Q: What does PET-OMat-S (machine-learned potential) give for Au3NbS3Se (space group R3m)?
A: The formation energy is -0.4 eV per atom.

Task: estimate the WC result for Co2Al2Pb intermetallic (space group P-3m1).
Answer: density of states within about 0.2 eV of the Fermi energy 0.713 states/eV per atom

As measured, HfSiSe (P4/nmm) has a volume of 18.27 Å³/atom (diffraction).
Task: estimate the PET-OMat-S (machine-learned potential) result for HfSiSe (space group P4/nmm).
Answer: volume per atom 18 Å3/atom

Task: estimate the LDA result for SrCo3 intermetallic (space group R-3m) (using the SrCu3 cell parameters).
Answer: density of states within about 0.2 eV of the Fermi energy 1.246 states/eV per atom, ⟨v_F⟩ 2.619 10⁵ m/s, degree of spin polarisation around E_F -56.69 % and maximum local spin moment 1.463 μB

Q: What does PBEsol give for Na2NbVS4 (sodium niobium vanadium sulfide) (space group P-6m2) (remark: without LO-TO splitting)?
A: The highest optical phonon frequency at Γ is 444 1/cm.

Q: What does DSH give for PN9 (space group R-3)?
A: The computed direct band gap is 6.370 eV.

Task: estimate the PBEsol result for SrPb4O5 (strontium lead oxide) (space group C2/m).
Answer: computed band gap E_g 0.6 eV

Q: What does r²SCAN give for Cd3Hg2Se2Te3 (space group Cm)?
A: The min. Cd–1NN distance is 2.655 angstrom and the longest Cd–X distance (X = first-shell neighbor) is 2.828 angstrom.

Q: What does HSE06 give for VTi2SiC4 (space group P3m1)?
A: The computed band gap E_g is 0.0 eV.

Experimentally, GaSe (R3m) at ambient pressure has a band gap of 2.0 eV.
Q: What does HSE06+D3 give for gamma-GaSe (pressurized to 1.5 GPa)?
A: The computed direct band gap is 1.823 eV.

Task: estimate the r²SCAN result for Nb4CoPt3Si4 (niobium cobalt platinum silicide) (space group Pm).
Answer: mean distance between the silicon site and the 9 closest atoms 2.575 angstrom

Q: What does PBEsol give for OsTlBr6 (osmium thallium bromide) (space group R-3m) (under uniaxial strain of +0.75% in the [11-20] direction)?
A: The total magnetic moment per atom is 0.0 μB/atom.

Task: estimate the WC result for Pb4SnSe2Te3 (space group Imm2) (biaxially strained by +4.5% in the (010) plane, cell otherwise fixed).
Answer: hole conductivity effective mass (directional harmonic mean) 0.199 mₑ

Q: What does PBEsol give for PbMn5S6 (lead manganese sulfide) (space group P3m1)?
A: The volume per atom is 22 Å3/atom.

Task: estimate the HSE06 result for Ba2SnTe3 (barium tin telluride) (space group P-3m1).
Answer: volume per atom 40 Å3/atom

Q: What does r²SCAN give for Ti3Te4 (titanium telluride) (space group C2/m) (pressurized to 4.5 GPa)?
A: The volume per atom is 23 Å3/atom.

Experiment gives SiO2 (P42/mnm) an optical gap of 8.75 eV (single crystal, 290 K, optical absorption threshold).
Q: What does HSE06 give for SiO2 (space group P6322)?
A: The computed direct band gap is 7.351 eV and the median photon energy hν for optical transitions is 15.89 eV.

Task: estimate the r²SCAN result for Au2SnTe3 (gold tin telluride) (space group Cmc21).
Answer: volume per atom 33 Å3/atom

Task: estimate the r²SCAN result for IrO3 (space group R-3c) (-2% biaxial strain in the (11-20) plane).
Answer: volume per atom 10 Å3/atom

Q: What does WC give for Ruddlesden-Popper Sr2SnO4 (space group I4/mmm) (pressurized to 3 GPa)?
A: The hole conductivity effective mass (directional harmonic mean) is 1.329 mₑ.

Q: What does PBEsol give for MnCo4Al5 (space group P4/mmm)?
A: The density of states within about 0.2 eV of the Fermi energy is 0.483 states/eV per atom, the degree of spin polarisation around E_F is -16.96 %, the maximum local spin moment is 1.934 μB, the magnetocrystalline anisotropy energy (positive for an easy axis) is 0.037 meV atom⁻¹, the magnetocrystalline anisotropy constant K (K > 0 for an easy axis) is 0.515 MJ/m³ and the orbital moment of the most magnetic element is 0.033 μB.

Q: What does r²SCAN give for K3Rb3H4Br2 (space group C2)?
A: The volume per atom is 30 Å3/atom.

Q: What does PBEsol give for NbSiC2 (space group Pmc21)?
A: The volume per atom is 12 Å3/atom.

Q: What does PET-OMat-S (machine-learned potential) give for TaTiSi4 (tantalum titanium silicide) (space group P2/c) (+0.75% isotropic strain within the (100) plane)?
A: The volume per atom is 15 Å3/atom.

Q: What does TASK give for Ti2Sb2TeSe (space group Imm2) (pressurized to 1 GPa)?
A: The density of states within about 0.2 eV of the Fermi energy is 0.179 states/eV per atom.

Q: What does LDA+U give for BaPbTi2O6 (space group Cm)?
A: The computed band gap E_g is 2.6 eV.

Q: What does r²SCAN give for CsSrP (cesium strontium phosphide) (space group P4/nmm)?
A: The formation energy is -0.9 eV per atom.

Task: estimate the GW (G0W0 from PBEsol) result for Rb2TeBr2Cl2I2 (space group C2/m) (under uniaxial strain of -1.5% in the [010] direction).
Answer: computed direct band gap 3.628 eV

Task: estimate the BEEF-vdW result for Hf2OF5 (space group Immm).
Answer: volume per atom 18 Å3/atom

Task: estimate the MS-B86bl result for RbCo3O6 (rubidium cobalt oxide) (space group C2/m).
Answer: total magnetic moment per atom 0.2 μB/atom

Task: estimate the r²SCAN result for Cu2GeSeTe2 (space group Cmc21).
Answer: unit-cell parameter a 12.44 angstrom, length of lattice vector b 7.090 angstrom, lattice parameter c 6.809 angstrom, crystal density 5.903 g/cm^3 and average distance from each atom to its closest neighbor 2.468 angstrom

Task: estimate the r²SCAN result for Pd2Ir3Ni2 intermetallic (space group R3m) (using the Pd2Co3Ni2 cell parameters).
Answer: computed band gap E_g 0.0 eV